Computed values

Within DFT-r2SCAN, La2Y3Pt4 (space group P21/c) is found to have a volume of 24.6 Å³ per atom.

Within DFT-r2SCAN, FeB-type hafnium monosilicide is found to have a volume of 16.9 Å³ per atom. As measured, HfSi (Pnma) has a volume of 16.97 Å³/atom (diffraction).

HgTe (space group F-43m) was studied in r2SCAN+rVV10, where its volume equals 34.7 Å³ per atom. Experimentally, HgTe (F-43m) has a volume of 33.50 Å³/atom (diffraction).

hexagonal Al₃Ag₂Ba (space group P6/mmm, No. 191) was studied in DFT-r2SCAN, where its volume equals 21.5 Å³ per atom.

Within DFT-r2SCAN, rhombohedral Hf₁₅Y₁₆SbO₅₆ (space group R3̄m, No. 166) is found to have a volume of 12.9 Å³ per atom.

Within r2SCAN+rVV10, Sc3Hf4N8 (space group C2/m) is found to have a volume of 12.0 Å³ per atom.

Within DFT-r2SCAN, trigonal In₂TlPd₂ (space group P3̄m1, No. 164) is found to have a volume of 20.7 Å³ per atom.

Within DFT-r2SCAN, orthorhombic zirconium(IV) nitride is found to have a volume of 11.8 Å³ per atom. Experimentally, Zr3N4 (I-43d) has a volume of 10.94 Å³/atom (diffraction).

monoclinic SrZrAs₂O₈ (space group C2/m, No. 12) (NM calculation) was studied in r2SCANh, where its volume equals 14.9 Å³ per atom.

Within DFT-r2SCAN, tetragonal Au₅Cu₄ (space group I4/mmm, No. 139) is found to have a volume of 15.0 Å³ per atom.

Within HSEsol, monoclinic Zn₁₆Si₁₆Sb₃₁P (space group C2, No. 5) is found to have a volume of 26.5 Å³ per atom.

NbNiAs (space group Pnma) was studied in DFT-r2SCAN, where its volume equals 14.1 Å³ per atom.